Simulation summary

According to optB86b-vdW, LiTa2B2N2 (R-3m) has an enthalpy of formation of -0.93 eV per atom. At the the RPA on a reaction (on r2SCAN's orbitals, with some energies from r2SCAN+rVV10) level, SbSe2 (P-3m1) (reaction: release_Se) (remark: from its rivals) shows a reaction energy ΔEr for liberating Se(s) at the RPA level of -0.21 eV per Se atom. At the r2SCAN level, Ti7GaC8 (Fm-3m) shows a volume per atom of 10.2 Å^3/atom. At the PBEsol level, Zr4CN3 (I4/mmm) shows a volumetric mass density of 7.23 g/cm3, an energy relative to competing phases of -2 meV atom⁻¹ and a density of states at the Fermi level of 0.30 per eV per atom. According to r2SCAN+rVV10, TlCuHfTe3 (Pnma) has a κL along a at 300 K (BTE, r2SCAN) of 0.64 W/(m K), a b-axis lattice thermal conductivity at 300 K from the Boltzmann transport equation with r2SCAN of 1.22 W/(m K), a lattice contribution to the c-axis thermal conductivity at 300 K from Boltzmann transport theory at the r2SCAN level of 0.35 W/(m K), a κ-weighted median phonon MFP (r2SCAN, BTE, 300 K) of 7.3 nm, a r2SCAN-BTE orientationally averaged lattice thermal conductivity at 300 K in the isotopically pure limit of 0.74 W/(m K) and a four-phonon (4ph) share of scattering among the phonons responsible for heat transport at 300 K from the Peierls–Boltzmann equation in r2SCAN of 16.3 %. According to perturbation theory (r2SCAN), CaPb4Te5 (I4/m) (temperature: 600, bands: hse06, carriers: holes, doping: 19) has a high-frequency dielectric constant used as input to AMSET of 17.2. According to r2SCAN, Rb2Mo3O9(TeO3) (R3) has a volumetric mass density of 4.37 g/cm3, an energy relative to competing phases of 34 meV atom⁻¹ and an atomisation energy per atom of 5.03 eV per atom. At the r2SCAN, at 300 K with vibrations level, Sc3Se2S2 (C2/m) shows a phonon-corrected volume V at 300 K from the r2SCAN meta-GGA of 21.56 Å^3/atom. According to r2SCAN, B2O3 (I213) has a volume per atom of 43.7 Å^3/atom. In experiments on B2O3 (P3121), the volume is 9.05 Å³/atom (diffraction). At the r2SCAN level, tangeite (CaCuVO4(OH)) shows an enthalpy of formation of -2.20 eV per atom. At the r2SCAN level, ordered CaHgZr0.5Ti1.5O6 (P21/c) shows a volume per atom of 11.7 Å^3/atom. At the r2SCAN level, CaAu5 (F-43m) shows a ratio of the second-largest to the largest principal plasma energy of 1, a fraction of incident solar radiation absorbed by a flat surface of 38 %, a T_vis (daylight, 10 nm thick film) of 28 %, a −ε1/ε2 at 633 nm of 0.48, a reflectivity at 633 nm of 62 % and a polarization-dependent reflectance difference (633 nm) of 0 points. At the HSE06 level, Li3Nb5O14 (R3) shows a volume per atom of 11.3 Å^3/atom. According to r2SCAN+U, FePt2SbO8 (Cmmm) has a compression modulus of 233 GPa. At the r2SCAN level, ordered K0.25Na0.75Si2 (P6/mmm) shows a net magnetization of 0.00 μB/atom. At the r2SCAN level, BeAl3As3Te(010) surface (Pmn21) shows a surface formation energy of 0.44 J/m^2. At the r2SCAN level, Zn7O6S (P63) shows a net magnetization of 0.00 μB/atom. According to r2SCAN, the (2-1-12) surface of Mn6Sc2S9 (P-31m) has a valence band maximum below the vacuum level of 5.24 eV. According to r2SCAN+rVV10, In(TeO3)Br (Pnma) has a pressure derivative of the average refractive index (dn/dP) of 27.25 10⁻³ per GPa, a max. stress optical coefficient (SOC) of 18.6 per TPa, a highest AO figure of merit for longitudinal acoustic waves of 52.30 10⁻¹⁵ s³/kg and a maximum Brillouin figure of merit n⁷p²/(ρv) of 812 10⁻⁹ m² s/kg. According to vdW-DF-cx, RuAsSe (Pc) has a volume per atom of 17.5 Å^3/atom. At the r2SCAN level, CaAlB3O7 (P3m1) shows an optical dielectric constant of 3.08, a frequency of the softest optical mode at the Brillouin-zone center of -70 cm^-1 and a highest zone-centre vibrational frequency including the LO shift of 1445 cm^-1. At the r2SCAN level, InHfTaO6 (P42nm) shows a net magnetization of 0.00 μB/atom. According to r2SCAN, Cd2TiNbO6 (R-3) has a modulus of elasticity in shear of 31 GPa and a modulus of elasticity in tension of 86 GPa. According to r2SCAN+rVV10, K2Pd3PtSe6 (P-3m1) has a net magnetization of 0.00 μB/atom. At the r2SCAN+rVV10 level, Cs2Cd3Te4 (Ibam) shows an enthalpy of formation of -0.87 eV per atom. According to HSE06, Bi2ZnO2F4 (P21/c) has a calculated band-gap energy of 4.26 eV. At the r2SCAN level, LaSm2Th4N7 (R-3m) shows a compression modulus of 166 GPa. At the r2SCAN level, CoBe2 (P-62m) shows a volumetric mass density of 5.14 g/cm3, an energy relative to competing phases of 27 meV atom⁻¹, an atomisation energy per atom of 4.30 eV per atom and a density of states at the Fermi level of 0.34 per eV per atom. According to r2SCAN+rVV10, InAlSe3 (R3m) has a volume per atom of 25.4 Å^3/atom. At the r2SCAN level, silicon(IV) sulfide(101) surface (I4122) shows a surface formation energy of 0.19 J/m^2. At the G0W0 with spin-orbit coupling level, Pt2HfS6 (P-31m) shows a calculated band-gap energy of 2.03 eV. At the r2SCAN level, Zn3NiTi2O9 (P3c1) shows a net magnetization of 0.00 μB/atom.